Simulation summary

Within r2SCAN, the molybdenum aluminum carbide Mo5Al2C3 (R-3m, rhombohedral) is found to have an E_form of -0.13 eV atom⁻¹.

Within r2SCAN, intermetallic Mo3NbW2Ag2 (Pmm2, orthorhombic) (at 3 GPa) is found to have a near-Fermi-level density of states (DOS, window half-width ≈ 0.2 eV) of 0.901 states/eV per atom.

Ca2ScFe3O8 (Cm) was studied in HSE06, where its magnetization M equals 1.07 μ_B/atom.

Within PBEsol, the zinc platinum fluoride ZnPtF6 (R-3, rhombohedral) is found to have a volumetric mass density of 6.304 g/cm³, an average nearest-neighbor distance of 1.952 Å, an a-axis lattice constant of 4.989 Å, a length of lattice vector c of 13.72 Å and an avg. NN distance at the Zn site (6 neighbors) of 2.021 Å. As measured, ZnPtF6 (R-3) has a density of 6.31 g/cm³ (LiSbF6 type, powder) and a = 4.98, c = 13.82 Å (diffraction).